With PET-MAD-S 1.6 (machine-learned potential), we obtain for marcasite-type RuSb2 (Pnnm, no. 58) a volume of 22 Å³ per atom. In the lab, it shows a volume of 21.05 Å³/atom (diffraction). With GGA-PBEsol, we obtain for the orthorhombic CdZn4SSe4 (100) surface (Imm2, no. 44) (8.0-Å-thick slab) an electron affinity of 3.9 eV. With GGA-PBEsol, we obtain for orthorhombic InAlPAs (Pmm2, no. 25) a lattice constant a of 4.065 Å, a lattice constant b of 4.091 Å, a lattice constant c of 5.771 Å, a density of 4.287 g/cm³, a mean distance to the nearest neighbour of 2.450 Å and a mean distance from Al to its 4 nearest neighbours of 2.429 Å. Calculations on the neutral Se_i defect in monoclinic K2Se3 (Cc, no. 9) (K-rich case, periodic cell with 30 atoms) with MACE-MPA-0+D3(BJ) (machine-learned potential) yield a defect formation energy of 2.1 eV.